Computed values

Q: What does r²SCAN+U+rVV10 give for triclinic Mo$_{6}$NaBr$_{13}$ (P$\bar{1}$, #2)?
A: The minimum Mo–Br interatomic distance is 2.58 angstrom and the minimum Na–Br interatomic distance is 2.81 angstrom.

Task: estimate the r2SCAN result for orthorhombic Ca$_{2}$GeO$_{4}$ (dicalcium germanate) (Fddd, #70).
Answer: average atomic basin volume of calcium from Bader analysis 12.5 Å³, average atomic basin volume of germanium from Bader analysis 8.1 Å³ and average atomic basin volume of oxygen from Bader analysis 16.1 Å³

Task: estimate the r2SCAN result for monoclinic Pd$_{8}$Ge$_{2}$S (C2/m, #12).
Answer: unscreened Drude plasma frequency ħω_p 3.85 eV, minimum Drude plasma frequency over polarization directions 3.01 eV, ħω of the lowest plasmon 15.83 eV, −Re(ε)/Im(ε) at a wavelength of 633 nm 0.01, solar absorptivity of the opaque material 43 % and VLT (10 nm film) 26 %

Task: estimate the r²SCAN+U result for monoclinic MnBa$_{3}$Sb$_{2}$O$_{9}$ (C2/c, #15).
Answer: electron effective mass m* 0.41 mₑ

Q: What does r²SCAN+rVV10 give for DyI3 (C2/m)?
A: The in-plane electron effective mass is 0.72 mₑ, the m$_{e}$* (DOS) is 1.0 mₑ, the CB effective density of states at 300 K is 2.6e+19 cm⁻³, the energy of the next conduction band above the lowest one is 0.22 eV, the effective mass (holes) is 1.3 mₑ and the in-plane hole effective mass is 2.3 mₑ.

Q: What does r2SCAN give for ScIrBi (F-43m)?
A: The 3d orbital population per Sc atom (occupied states) is 1.7, the barycentre of the filled part of the Sc 3d band referenced to the Fermi energy is -1.88 eV, the 5d orbital population per Ir atom (occupied states) is 8.3, the barycentre of the filled part of the Ir 5d band referenced to the Fermi energy is -2.30 eV, the 6s orbital population per Bi atom (occupied states) is 1.7 and the barycentre of the filled part of the Bi 6s band referenced to the Fermi energy is -11.35 eV.

Q: What does r2SCAN give for monoclinic PtNi$_{2}$Mg$_{8}$ (C2/m, #12)?
A: The elastic constant C$_{11}$ is 61.3 GPa, the elastic constant C$_{12}$ is 34.8 GPa, the elastic constant C$_{13}$ is 47.6 GPa, the elastic constant C$_{22}$ is 107 GPa, the elastic constant C$_{23}$ is 53.0 GPa and the elastic constant C$_{33}$ is 117 GPa.

Task: estimate the r²SCAN+U result for YCrO4 (I41/a).
Answer: energy separation to the next valence band of the same spin 1.47 eV

Q: What does r2SCAN give for orthorhombic Pd$_{5}$Ba$_{2}$P$_{4}$ (Fmmm, #69)?
A: The Ba-5d N(E$_{F}$) per eV per Ba atom is 0.26, the Pd-4d N(E$_{F}$) per eV per Pd atom is 0.26 and the P-3p N(E$_{F}$) per eV per P atom is 0.51.

Task: estimate the r2SCAN result for tetragonal Bi$_{2}$Pd$_{9}$Nb (P4/mmm, #123).
Answer: Re ε$_{r}$ at 633 nm wavelength -4.2 and imaginary relative permittivity (2nk) at 633 nm 36

Q: What does r2SCAN give for Rb3Ag2ZnF9 (P-3m1)?
A: The minimum Zn–F interatomic distance is 2.02 angstrom, the minimum Ag–F interatomic distance is 2.17 angstrom and the minimum Rb–F interatomic distance is 3.01 angstrom.

Q: What does r2SCAN give for tetragonal ZnYAsO (P4/nmm, #129)?
A: The calculated min. direct gap is 1.61 eV.
Measurements on ZnYAsO (P4/nmm) find a band gap of 1.9 eV (optical).